compound & system & functional & V/N [Å³/atom] & measured \\
\hline
rock-salt LaSe & at 1.5 GPa & DFT (PBEsol) & 27 & LaSe (Fm-3m) at ambient pressure: volume 27.65 Å³/atom (diffraction) \\